Q: What does DFT-PBEsol give for CsRbV2N4 (space group F-43m) (remark: doubtful)?
A: The one-third of the trace of the high-frequency dielectric tensor is 19.10 and the zero-frequency electronic refractive index (directional average) is 4.370.

Task: estimate the DFT-r2SCAN result for monoclinic FrCs₂K₃Br₆ (space group C2/m).
Answer: one-third of the trace of the high-frequency dielectric tensor 2.487 and zero-frequency electronic refractive index (directional average) 1.577

Q: What does DFT-r2SCAN give for orthorhombic Na₅LiTePo₂ (space group Imm2)?
A: The one-third of the trace of the high-frequency dielectric tensor is 4.411 and the zero-frequency electronic refractive index (directional average) is 2.100.

Q: What does SG4 give for InSeF (space group C2/m)?
A: The one-third of the trace of the high-frequency dielectric tensor is 5.487 and the zero-frequency electronic refractive index (directional average) is 2.342.

Task: estimate the N12 result for rhombohedral Ir₄Sb₃AsSe₄ (space group R3).
Answer: one-third of the trace of the high-frequency dielectric tensor 18.20 and zero-frequency electronic refractive index (directional average) 4.266

Q: What does DFT-r2SCAN give for monoclinic CsRbMg₃SiAs₄ (space group P2)?
A: The one-third of the trace of the high-frequency dielectric tensor is 6.260 and the zero-frequency electronic refractive index (directional average) is 2.502.

Q: What does r²SCAN+D3(BJ)-ATM give for TeSe3O8 (space group C2)?
A: The one-third of the trace of the high-frequency dielectric tensor is 4.629 and the zero-frequency electronic refractive index (directional average) is 2.151.

Task: estimate the DFT-r2SCAN result for tetragonal MgB₂S₄ (space group I4/m).
Answer: one-third of the trace of the high-frequency dielectric tensor 5.007, zero-frequency electronic refractive index (directional average) 2.238 and linear birefringence (e-ray index minus o-ray index) 0.229

Task: estimate the DFT-PBEsol result for monoclinic Be₂HgZnSe₄ (space group Cm) (+3.6% shear strain between [100] and [010]) (remark: doubtful).
Answer: one-third of the trace of the high-frequency dielectric tensor 7.889 and zero-frequency electronic refractive index (directional average) 2.809

Task: estimate the DFT-r2SCAN result for RbKNa2MgZn3P4 (space group Cm) (remark: doubtful).
Answer: one-third of the trace of the high-frequency dielectric tensor 7.015 and zero-frequency electronic refractive index (directional average) 2.648

Task: estimate the DFT-PBEsol result for orthorhombic ordered SrSe₀.₂₅S₀.₇₅ (space group Cmmm).
Answer: one-third of the trace of the high-frequency dielectric tensor 4.991 and zero-frequency electronic refractive index (directional average) 2.234

Q: What does DFT-PBEsol give for hexagonal KAgF₂ (space group P6₃/mmc) (-1.5% biaxial strain in the (11-20) plane)?
A: The one-third of the trace of the high-frequency dielectric tensor is 2.803 and the zero-frequency electronic refractive index (directional average) is 1.674.

Q: What does DFT-PBEsol give for BaSrCaWO6 (space group I-4)?
A: The one-third of the trace of the high-frequency dielectric tensor is 4.498, the zero-frequency electronic refractive index (directional average) is 2.121 and the linear birefringence (e-ray index minus o-ray index) is 0.023.

Q: What does DFT-PBEsol give for RbAgSb2S4 (space group C2) (remark: doubtful)?
A: The one-third of the trace of the high-frequency dielectric tensor is 7.014 and the zero-frequency electronic refractive index (directional average) is 2.648.

Task: estimate the DFT-r2SCAN result for orthorhombic NaIn₂I₃ (space group Immm) (-1.5% biaxial strain in the (010) plane).
Answer: one-third of the trace of the high-frequency dielectric tensor 5.631 and zero-frequency electronic refractive index (directional average) 2.373

Q: What does DFT (LDA) give for zinc-blende BeSe?
A: The one-third of the trace of the high-frequency dielectric tensor is 6.134, the zero-frequency electronic refractive index (directional average) is 2.477 and the linear birefringence (e-ray index minus o-ray index) is 0.000.
Experimentally, it has an electronic permittivity of 6.1.

Task: estimate the DFT-PBEsol result for monoclinic ordered Cs₁.₂₅Rb₀.₇₅Te (space group Pm).
Answer: one-third of the trace of the high-frequency dielectric tensor 4.226 and zero-frequency electronic refractive index (directional average) 2.056

Task: estimate the DFT-PBEsol result for orthorhombic Cs₂PdTe₂ (space group Immm) (remark: doubtful).
Answer: one-third of the trace of the high-frequency dielectric tensor 7.500 and zero-frequency electronic refractive index (directional average) 2.739

Q: What does DFT-PBEsol give for YScNb2O8 (space group P2)?
A: The one-third of the trace of the high-frequency dielectric tensor is 5.269 and the zero-frequency electronic refractive index (directional average) is 2.295.

Q: What does DFT-r2SCAN give for AcLuO3 (space group Cm) (remark: doubtful: the cell's symmetry or starting geometry may have kept it from a lower structure)?
A: The one-third of the trace of the high-frequency dielectric tensor is 4.231.

Q: What does DFT-r2SCAN give for triclinic ZnIn₂S₂TeSe (space group P1)?
A: The one-third of the trace of the high-frequency dielectric tensor is 6.627 and the zero-frequency electronic refractive index (directional average) is 2.574.

Q: What does DFT-PBEsol give for tetragonal Ag₄IClBr₂ (space group I4̄) (remark: doubtful)?
A: The one-third of the trace of the high-frequency dielectric tensor is 4.954 and the zero-frequency electronic refractive index (directional average) is 2.226.

Task: estimate the DFT-r2SCAN result for monoclinic RbSnInBr₂Cl₄ (space group C2).
Answer: one-third of the trace of the high-frequency dielectric tensor 3.049 and zero-frequency electronic refractive index (directional average) 1.746

Q: What does GAM give for Rb4HgP2 (space group R-3m) (remark: doubtful)?
A: The one-third of the trace of the high-frequency dielectric tensor is 4.859 and the zero-frequency electronic refractive index (directional average) is 2.204.